{"compound": "InGaNAs", "space_group": "P3m1", "system": "(11-20) surface, 3.6 Å film", "method": "PBEsol", "mean nearest-neighbor separation [Å]": 2.068, "slab thickness between the outermost nuclei [Å]": 3.029, "minimum interatomic distance [Å]": 1.853}
{"compound": "ordered GaTe0.5Se0.25S0.25", "space_group": "P3m1", "system": "Sb replacing S (Sb_S), substitution level 1/4", "method": "LDA", "remark": "doubtful: it includes the strain energy of another functional's geometry", "substitutional energy [eV]": 1.5}
{"compound": "S", "space_group": "Pm-3m", "method": "r²SCAN", "density of states N(E) averaged over approximately EF ± 0.4 eV [states/eV per atom]": 0.442}
{"compound": "Ta2NbWC4", "space_group": "P3m1", "system": "Bi replacing Ta (Bi_Ta) (site 2 of 2), substitution level 1/8", "method": "PBE", "density of states N(E) averaged over approximately EF ± 0.4 eV [states/eV per atom]": 0.270}
{"compound": "ε-In2S3", "system": "Ge replacing In (Ge_In), substitution level 1/12", "method": "PW91", "remark": "doubtful: it includes the strain energy of another functional's geometry", "substitutional energy [eV]": 1.3}
{"compound": "PtAu", "space_group": "P4/mmm", "method": "PBEsol", "atomic volume [Å3/atom]": 16}
{"compound": "Nb2W3Mo2", "space_group": "C2/m", "method": "PBE", "remark": "doubtful: it includes the strain energy of another functional's geometry", "enthalpy of formation [eV atom⁻¹]": 0.0}
{"compound": "AgCuAl2", "space_group": "R3m", "method": "SevenNet-0 (machine-learned potential)", "remark": "without LO-TO splitting", "highest Γ-point phonon frequency [cm^-1]": 384}
{"compound": "MoGe(10-10)", "space_group": "P6/mmm", "system": "slab thickness = 10.9 Å", "method": "PET-MAD-S 1.6 (machine-learned potential)", "γ_surf [J m-2]": 2.2}
{"compound": "Y2Sc2InN5", "space_group": "R3m", "system": "Hg replacing In (Hg_In), substitution level 1/4", "method": "SevenNet-l3i5 (machine-learned potential)", "substitutional energy [eV]": 2.4}
{"compound": "corundum-type In2O3(10-11)", "space_group": "R-3c", "system": "slab thickness = 6.9 Å", "method": "PBE", "electron affinity χ [eV]": 6.2, "experiment": "In2O3 (Ia-3): electron affinity 4.45 eV"}
{"compound": "CdS", "space_group": "P63/mmc", "system": "(10-10) surface, 9.9 Å film", "method": "HSE06@PBE", "electron affinity χ [eV]": 4.9, "experiment": "CdS (P63mc): electron affinity 4.8 eV (single crystal, photoemission)"}